DFT results

| compound | space group | case | theory | cell volume per atom [Å³ per atom] | experiment |
|---|---|---|---|---|---|
| chromium bromide CrBr2 | I41/a, tetragonal | - | r2SCAN+U+rVV10 | 27 | - |
| rubidium silver hafnium telluride RbAgHfTe3 | Cmcm, orthorhombic | - | GGA-PBE | 33 | RbAgHfTe3 (P21/m): volume 31.51 Å³/atom (diffraction) |
| tantalum carbide Ta8C7 | Fm-3m, cubic | non-spin-polarized | r²SCAN | 12 | - |
| Tb2Ni2Al intermetallic | Immm, orthorhombic | - | r²SCAN | 19 | - |
| copper bromide CuBr | P-43n, cubic | - | r2SCAN+D4 | 20 | CuBr (F-43m): volume 23.09 Å³/atom (diffraction) |
| calcium magnesium oxide CaMgO2 | P21/m, monoclinic | non-spin-polarized | r2SCAN+U | 12 | - |
| PNH3Cl3 | P21/m, monoclinic | non-spin-polarized | r2SCAN+D4 | 18 | - |
| WOCl3 | P-1, triclinic | - | r2SCAN+rVV10 | 22 | - |
| calcium lanthanum titanium oxide CaLaTi2O6 | R32, rhombohedral | - | r²SCAN | 12 | - |
| barium hafnium tantalum oxide Ba2HfTaO6 | Fm-3m, cubic | - | r²SCAN | 14 | - |
| Cs3TaTe4 | P-421c | - | r²SCAN | 50 | - |
| NaSrFeIrO6 | R3 | - | PBE0 | 12 | - |